Calculated properties

HSE06 gives Mg3Ag4Al [I4/mmm] a mean density of states in a window of roughly ±0.2 eV centred on EF of 0.200 states/eV per atom.
MS-PBEl predicts that Nb3Al2 [P4/mbm] (under 10 GPa) has a mean density of states in a window of roughly ±0.2 eV centred on EF of 0.373 states/eV per atom.
rev-vdW-DF2 predicts that Ti2HfS4Se2 [Cm] (lattice fixed to that of Ti2PtS4Se2) has a mean density of states in a window of roughly ±0.2 eV centred on EF of 0.200 states/eV per atom.
PBEsol gives Y3PbC [Pm-3m] a mean density of states in a window of roughly ±0.2 eV centred on EF of 0.447 states/eV per atom.
r²SCAN predicts that Co6PtNi2 [P-3m1] has a mean density of states in a window of roughly ±0.2 eV centred on EF of 0.796 states/eV per atom, a spin polarization near the Fermi level of -66.88 % and a highest spin magnetic moment among all atomic sites of 1.965 μB.
PBEsol predicts that HfPd [P4/nmm] has a mean density of states in a window of roughly ±0.2 eV centred on EF of 0.825 states/eV per atom, an average electron speed at the Fermi level of 2.740 10⁵ m/s, a shear modulus (VRH average) of 55.60 GPa, an E_VRH of 148.3 GPa, a C11 of 179.1 GPa and a C12 of 138.7 GPa.
revTPSS gives ScNiAl2 [Cmcm] a mean density of states in a window of roughly ±0.2 eV centred on EF of 0.430 states/eV per atom.
r²SCAN predicts that Ca2Co3Zn [R-3m] has a mean density of states in a window of roughly ±0.2 eV centred on EF of 0.424 states/eV per atom, a spin polarization near the Fermi level of -16.80 % and a highest spin magnetic moment among all atomic sites of 1.548 μB.
rev-vdW-DF2 predicts that Mn2CrSe4 [P-42m] (remark: doubtful: the run may have ended in a false, metastable or unconverged electronic or spin state) has a mean density of states in a window of roughly ±0.2 eV centred on EF of 1.117 states/eV per atom, a spin polarization near the Fermi level of -40.01 % and a highest spin magnetic moment among all atomic sites of 3.543 μB.
PBEsol gives FeB-type zirconium monogermanide ((001) plane strained biaxially by -1.5%) a mean density of states in a window of roughly ±0.2 eV centred on EF of 0.227 states/eV per atom, a strain-induced change in total energy of 7.912 meV atom⁻¹ and an average in-plane stress (tensile positive) of -4.543 GPa.
LDA gives VSCl [C2/m] (-1.6% uniaxial strain along [010]) (remark: doubtful: the average over energy may be far from the value at the Fermi level itself, and can even change the other way) a mean density of states in a window of roughly ±0.2 eV centred on EF of 0.689 states/eV per atom.
HISS gives BaMgZn2 [R3m] a mean density of states in a window of roughly ±0.2 eV centred on EF of 0.521 states/eV per atom and an average electron speed at the Fermi level of 5.102 10⁵ m/s.
r²SCAN gives full-Heusler Co2FeSi a mean density of states in a window of roughly ±0.2 eV centred on EF of 0.149 states/eV per atom, a spin polarization near the Fermi level of 80.69 % and a highest spin magnetic moment among all atomic sites of 3.184 μB. Experiment gives Co2FeSi (Fm-3m) an ordered moment of 2.6 μB (L2_1 full Heusler, for Fe, 300 K, XMCD at L2).
PBEsol gives Fe2CoNiB4 [Amm2] ((010) plane strained biaxially by +0.5%) a mean density of states in a window of roughly ±0.2 eV centred on EF of 0.387 states/eV per atom, a spin polarization near the Fermi level of -9.89 %, a highest spin magnetic moment among all atomic sites of 0.688 μB, a strain-induced change in total energy of 0.578 meV atom⁻¹ and an average in-plane stress (tensile positive) of 2.303 GPa.
r2SCAN+rVV10 gives TiNb4 [C2/m] (+1.6% uniaxial strain along [100], other dimensions held) a mean density of states in a window of roughly ±0.2 eV centred on EF of 1.328 states/eV per atom.
OFR2 predicts that WV2C [Cmcm] (+2% uniaxial strain along [100]) has a mean density of states in a window of roughly ±0.2 eV centred on EF of 0.476 states/eV per atom.
r²SCAN gives B27 titanium monosilicide (sheared by +4.5% between the [010] and [001] axes) a mean density of states in a window of roughly ±0.2 eV centred on EF of 0.284 states/eV per atom, a strain-induced change in total energy of 9.335 meV atom⁻¹ and a τ_shear of 4.468 GPa.
optB86b-vdW predicts that Nb2PdSe4 [C2/m] has a mean density of states in a window of roughly ±0.2 eV centred on EF of 0.576 states/eV per atom.
r2SCAN-L predicts that RuFeP2 [P21/m] has a mean density of states in a window of roughly ±0.2 eV centred on EF of 0.358 states/eV per atom, a spin polarization near the Fermi level of -24.45 % and a highest spin magnetic moment among all atomic sites of 0.462 μB.
HSE06 predicts that PbGe3C2 [P3m1] (remark: doubtful) has a mean density of states in a window of roughly ±0.2 eV centred on EF of 0.098 states/eV per atom.
r²SCAN gives U2OsC2 [I4/mmm] ((001) plane strained biaxially by +3.6%, remaining dimensions unchanged) a mean density of states in a window of roughly ±0.2 eV centred on EF of 0.963 states/eV per atom, a spin polarization near the Fermi level of 56.92 % and a highest spin magnetic moment among all atomic sites of 1.003 μB.
PBEsol+SOC predicts that ScPd3B [Pm-3m] has a mean density of states in a window of roughly ±0.2 eV centred on EF of 0.725 states/eV per atom.
r²SCAN predicts that Nb2Cu5Al [Pmmm] has a mean density of states in a window of roughly ±0.2 eV centred on EF of 1.239 states/eV per atom.
vdW-DF gives In3BP2Sb2 [Pm] a mean density of states in a window of roughly ±0.2 eV centred on EF of 0.413 states/eV per atom.
SCAN+rVV10 gives zirconium ditelluride [R-3m] a mean density of states in a window of roughly ±0.2 eV centred on EF of 0.235 states/eV per atom and an average electron speed at the Fermi level of 4.497 10⁵ m/s.
HSE06 predicts that eta-AuSn4 [Ccce] has a mean density of states in a window of roughly ±0.2 eV centred on EF of 0.385 states/eV per atom.
HSE12s predicts that LuPt2Al [Fm-3m] (lattice fixed to that of ScPt2Al) has a mean density of states in a window of roughly ±0.2 eV centred on EF of 0.328 states/eV per atom and an average electron speed at the Fermi level of 9.754 10⁵ m/s.
PBEsol predicts that CaBe2Ge2-type YIr2Si2 (ε_[001] = -1.2%, uniaxial) has a mean density of states in a window of roughly ±0.2 eV centred on EF of 0.484 states/eV per atom, a strain-induced change in total energy of 1.408 meV atom⁻¹ and a σ (uniaxial, tension positive) of -2.281 GPa.
PBEsol gives Sc4CoCu3 [Pmm2] a mean density of states in a window of roughly ±0.2 eV centred on EF of 0.735 states/eV per atom.
WC predicts that Sc5SnSe4 [I4/m] has a mean density of states in a window of roughly ±0.2 eV centred on EF of 0.522 states/eV per atom.
r2SCAN-L gives NbCo2Pt [P4/mmm] a mean density of states in a window of roughly ±0.2 eV centred on EF of 0.358 states/eV per atom, an average electron speed at the Fermi level of 3.450 10⁵ m/s, a spin polarization near the Fermi level of -68.46 % and a highest spin magnetic moment among all atomic sites of 0.646 μB.
HSE12s gives Pt3Ag2Cu2 [C2/m] (lattice fixed to that of Co3Ag2Cu2) (remark: doubtful: it relaxed to a cell whose proportions differ from the given one's by over 8%) a mean density of states in a window of roughly ±0.2 eV centred on EF of 0.409 states/eV per atom.